First-principles data

Within LDA+SOC, beta-MgMoO4 is found to have a computed widest gap in the density of states around E_F of 3.673 eV and a computed highest occupied to lowest unoccupied eigenvalue gap of 3.673 eV. Measurements on it find an optical gap of 4.97 eV (the energy at which the edge's Urbach tails converge, from 100 to 500 K, by optical absorption, on a single crystal). Within vdW-DF2, neutral interstitial Li in double perovskite NaLa2IrO6 (40-atom host supercell) is found to have a computed widest gap in the density of states around E_F of 2.311 eV and a computed highest occupied to lowest unoccupied eigenvalue gap of 0.000 eV. BaSc2ZrO6 (Pmn21) was studied in M08-SO, where its computed widest gap in the density of states around E_F equals 8.555 eV and its computed highest occupied to lowest unoccupied eigenvalue gap equals 8.555 eV. Within hybrid DFT (HSE06), HfZr2TiO8 (C2/m) is found to have a computed widest gap in the density of states around E_F of 4.155 eV and a computed highest occupied to lowest unoccupied eigenvalue gap of 4.155 eV. Within DFT-PBEsol, CaMnF6 (P312) is found to have a computed widest gap in the density of states around E_F of 2.370 eV and a computed highest occupied to lowest unoccupied eigenvalue gap of 2.370 eV. Sc3AlN4 (P2/m) was studied in hybrid DFT (HSE06), where its computed widest gap in the density of states around E_F equals 1.271 eV and its computed highest occupied to lowest unoccupied eigenvalue gap equals 1.271 eV. A Na-for-Ag substitution in AgNCO (Cmcm) (12.5% Na substitution) was studied in HSE06+D3(BJ), where its computed widest gap in the density of states around E_F equals 3.716 eV and its computed highest occupied to lowest unoccupied eigenvalue gap equals 3.716 eV. As measured, undoped AgNCO (Cmcm) has an optical gap of 4.0 eV (optical). Within DFT-PBEsol, ScMnO3 (P21/c) (remark: not the ground state; doubtful) is found to have a computed widest gap in the density of states around E_F of 0.680 eV. CsGaBr4 (Pnma) was studied in hybrid DFT (HSE06), where its computed widest gap in the density of states around E_F equals 4.712 eV and its computed highest occupied to lowest unoccupied eigenvalue gap equals 4.712 eV. Within HLE16, a neutral vacant Se site in Cd3ZnSe4 (P-43m) (32-atom host supercell) is found to have a computed widest gap in the density of states around E_F of 2.211 eV and a computed highest occupied to lowest unoccupied eigenvalue gap of 2.211 eV. Cr substituting for Ta (site 1 of 2) in SrTa4O11 (P6322) (1 in 8) was studied in hybrid DFT (HSE06), where its computed widest gap in the density of states around E_F equals 2.291 eV, its computed highest occupied to lowest unoccupied eigenvalue gap equals 2.291 eV, its total spin magnetic moment of the cell equals 1 μB and its maximum site-projected spin moment equals 1.056 μB. Li substituting for Zn (site 2 of 2) in CdHg2Zn2Te5 (P1) (1 in 6) was studied in hybrid DFT (HSE06), where its computed widest gap in the density of states around E_F equals 0.927 eV and its computed highest occupied to lowest unoccupied eigenvalue gap equals 0.000 eV. A neutral vacant Ga site in GaAl2P3 (P63mc) (36-atom host supercell) was studied in CAM-B3LYP (remark: doubtful: the moment doesn't fit the electron count, so bands are partly filled on this k-mesh), where its computed widest gap in the density of states around E_F equals 1.105 eV, its computed highest occupied to lowest unoccupied eigenvalue gap equals 0.000 eV, its total spin magnetic moment of the cell equals 1.5 μB and its maximum site-projected spin moment equals 0.343 μB. Ba substituting for K in KTlCl2 (R3m) (1 in 7) was studied in LC-ωPBE (remark: doubtful), where its computed widest gap in the density of states around E_F equals 5.349 eV. IrIn2BiO8 (Cmmm) was studied in vdW-DF (remark: not the ground state; doubtful: the moment doesn't fit the electron count, so bands are partly filled on this k-mesh), where its computed widest gap in the density of states around E_F equals 0.387 eV and its computed highest occupied to lowest unoccupied eigenvalue gap equals 0.000 eV. Within HLE16, SbAs3Te6 (P21/m) is found to have a computed widest gap in the density of states around E_F of 0.532 eV and a computed highest occupied to lowest unoccupied eigenvalue gap of 0.532 eV.